InAlSb2 [P-4m2], +4.5% shear strain between [001] and [110] / PBE / frequency of the lowest Γ-point optical mode (negative values denote imaginary frequencies): 48.27 cm⁻¹
O6RuSnSr2 [I4/m] / PBE / lattice constant a: 5.676 angstrom / c: 8.195 angstrom / ρ: 6.177 g/cc / mean NN distance: 2.132 angstrom / minimum first-shell coordination distance d$_{min}$ of Ru: 1.985 angstrom / longest Ru bond length in the first coordination shell: 2.038 angstrom
B3 ZnO / PBE0 / calculated energy gap: 3.0 eV [expt.: band gap 3.27 eV (zinc blende)]
AuInSn$_2$ [P4mm], +1% biaxial strain in the (001) plane / PBEsol / half-trace of the in-plane stress tensor (compression negative): 0.357 GPa
GeSb2Te4 [I-4m2] / r2SCAN / lattice constant a: 6.077 angstrom / c: 12.06 angstrom / ρ: 6.167 g/cc / mean NN distance: 3.009 angstrom [expt.: GeSb2Te4 (stable, layered, R-3m): density 6.467 g/cm³ (calculated from lattice parameters)]
CdGeAs$_2$ [Aem2], +1.6% biaxial strain in the (100) plane, other dimensions held / PET-MAD-S 1.6 (machine-learned potential) / elastic strain energy: 5.589 meV/atom / half-trace of the in-plane stress tensor (compression negative): 2.100 GPa
WTaS$_3$Se [P3m1] / rVV10 / E$_f$: -0.9 eV per atom
Ni$_4$As$_3$Bi [Pmm2], -1% uniaxial strain along [100] / MACE-MPA-0 (machine-learned potential) / V/N: 16 A^3/atom
BP [P6$_3$/mmc], +1% uniaxial strain along [1-100] / r2SCAN (remark: doubtful: so small a gap may close between the k-points) / calculated energy gap: 0.1 eV [expt.: unstrained BP (F-43m): band gap 2.2 eV (powder, optical spectroscopy)]
Si$_2$As$_2$O [Cmc2$_1$] / SevenNet-0+D3(BJ) (machine-learned potential) (remark: doubtful: it relaxed to a cell whose proportions differ from the given one's by over 8%) / VRH shear modulus G: 14.10 GPa / Young's modulus E in the Hill approximation: 36.52 GPa / ν$_H$: 0.295 / longitudinal sound speed in the polycrystalline material: 3.644 km s⁻¹ / transverse wave speed c$_T$ in a polycrystalline solid: 1.966 km s⁻¹ / Debye temperature derived from elastic moduli: 239.8 K
ScBN2 [P3m1] / AM05 / E$_f$: -1.0 eV per atom
FeZrO$_3$ [R$\bar{3}$] / PBEsol (remark: not the ground state) / V/N: 11 A^3/atom
TaNbV$_2$O$_{10}$ [Pm], -1% uniaxial strain along [010] / PBE / lattice constant a: 4.028 angstrom / b-axis lattice constant: 3.696 angstrom / c: 12.52 angstrom / ρ: 4.773 g/cc / mean NN distance: 1.785 angstrom / minimum first-shell coordination distance d$_{min}$ of Ta: 1.835 angstrom
In3Ga2Sb3As2 [Imm2] / PBEsol / E$_f$: -0.1 eV per atom
zinc-blende GeC / PBE / ρ: 5.749 g/cc / mean NN distance: 1.995 angstrom / lattice constant a: 4.607 angstrom / smallest separation between any germanium atom and another atom: 1.995 angstrom
Hf$_4$ZrCN$_4$ [Imm2], -0.8% biaxial strain in the (001) plane / r2SCAN / longest C bond length in the first coordination shell: 2.292 angstrom / strain along the (001) plane normal: 0.508 %
L12-ordered AuNi$_3$ / PBE / frequency of the lowest Γ-point optical mode (negative values denote imaginary frequencies): 130.4 cm⁻¹
PbCd$_4$Se$_5$ [Imm2], +1.5% biaxial strain in the (010) plane, other dimensions held / PET-OMAD-S (machine-learned potential) / elastic strain energy: 3.882 meV/atom / half-trace of the in-plane stress tensor (compression negative): 1.347 GPa
BSb, sheet / LDA / frequency of the lowest Γ-point optical mode (negative values denote imaginary frequencies): 137.1 cm⁻¹
CuAu-I ordered InGaAs$_2$ [P$\bar{4}$m2] / PBEsol (remark: without LO-TO splitting) / ω$_{max}$(Γ): 237 cm⁻¹
Hg$_2$SSe [R$\bar{3}$m] / PET-OMat-S (machine-learned potential) / V/N: 23 A^3/atom
CdHgZnTe$_3$ [Imm2] / PBEsol / V/N: 32 A^3/atom
Ti4Si3Ge [P2/m], +1.5% uniaxial strain along [100] / PBEsol / V/N: 15 A^3/atom
rutile SnO$_2$ / HSE06@PBE / calculated energy gap: 2.3 eV [expt.: band gap 3.5 eV (n-type electrode)]
Ba$_2$SrPbO [P4/mmm], +3.6% biaxial strain in the (001) plane / LAK / V/N: 35 A^3/atom
MoC [P6$_3$/mmc], on the lattice of MoN / AM05 / D(E) averaged from about 0.4 eV below to about 0.4 eV above E$_F$: 0.348 states/eV per atom
MoS$_2$, sheet / PBE / E$_{vac}$ − E$_{VBM}$: 5.9 eV
PbGeO$_3$ [Cmcm] / HSE06 / calculated energy gap: 2.4 eV [expt.: PbGeO3 (phase not stated): optical gap 3.94 eV (powder, nanostructure, flower-like microstructures of nanorods 100-300 nm wide, optical absorption edge)]
GaAlS3 [Cm] / PW91 / V/N: 20 A^3/atom
RbCd$_2$AsSe [I$\bar{4}$m2] / PBEsol / V/N: 33 A^3/atom
LuTaO4 [P-4m2], at 3 GPa / PET-OMat-S (machine-learned potential) / V/N: 11 A^3/atom [expt.: LuTaO4 (P2/c) at ambient pressure: volume 11.92 Å³/atom (diffraction)]
Ge$_3$Si$_5$ [Cmm2], +1.6% uniaxial strain along [010] / r2SCAN (remark: without LO-TO splitting) / ω$_{max}$(Γ): 490 cm⁻¹